DFT (PBEsol) predicts that NbVC (#156) (remark: doubtful: it includes the strain energy of another functional's geometry) has a formation energy of -0.48 eV per atom.

GFN1-xTB (tight binding) predicts that GeSi<sub>5</sub> (#10) (P = 3 GPa) has a volume of 21.6 Å³ per atom.

PBE+D3(BJ) predicts that GeSiS<sub>4</sub> (#115) (remark: doubtful) has a hole mass (harmonic mean over directions) of 0.998 m_e.

DFT (PBE) gives InAs2AlN4 (P-4m2) a density of 5.172 g/cm³, a mean distance to the nearest neighbour of 2.062 Å, a lattice constant a of 3.585 Å, a lattice constant c of 8.684 Å and a mean distance from the As site to its 4 nearest neighbours of 2.090 Å.

DFT (PBE) gives Sr<sub>2</sub>MnFeO<sub>6</sub> (#225) a lattice constant a of 7.714 Å, a density of 5.527 g/cm³, a mean distance to the nearest neighbour of 2.086 Å, a shortest distance from Mn to its first shell of neighbours of 1.932 Å and a longest distance from Mn to its first shell of neighbours of 1.932 Å.

DFT (PBE) gives a sheet of MgSiS3 a density of states within about 0.2 eV of the Fermi level of 0.332 states/eV per atom.

PET-MAD-S 1.6+D3(BJ) (machine-learned potential) gives SnS<sub>2</sub> (#122) a volume of 26.9 Å³ per atom.

DFT (PBE) predicts that Fe2Pt3Ni3 (P4mm) (+2% biaxial strain in the (001) plane, other dimensions held) has a density of states within about 0.2 eV of the Fermi level of 0.845 states/eV per atom, a spin polarisation near the Fermi level of -53.42 % and a largest spin moment on one atom of 3.203 μB.

DFT (r2SCAN) gives TaGe (#194) a volume of 21.8 Å³ per atom.

DFT (r2SCAN) predicts that rock salt YP (#225) has a volume of 22.9 Å³ per atom. Measurements on YP (Fm-3m) find a volume of 22.69 Å³/atom (diffraction).

MACE-MPA-0 (machine-learned potential) predicts that SrCaZr2O6 (Pmm2) has a volume of 14.9 Å³ per atom.

PBE+D3(BJ) gives B<sub>2</sub>NP (#187) a lowest optical phonon at the zone centre (negative if imaginary) of -227.8 cm⁻¹.

PW91 gives D022-TiGa<sub>3</sub> (#139) a density of states within about 0.2 eV of the Fermi level of 0.378 states/eV per atom and a mean Fermi velocity of 5.360 10⁵ m/s.

PBEsol+D3(BJ) predicts that Na<sub>3</sub>LiS<sub>4</sub> (#156) (biaxially strained by -1% in the (0001) plane) has an energy relative to the unstrained cell of 1.066 meV/atom and a mean in-plane stress, positive in tension of -0.903 GPa.

DFT (r2SCAN) predicts that SrAl<sub>2</sub>TiO<sub>6</sub> (#121) has a formation energy of -3.13 eV per atom.

PBE+D4 gives Mg<sub>3</sub>Cd<sub>3</sub>Sb<sub>4</sub> (#111) (P = 1.5 GPa) a calculated band gap of 0.00 eV.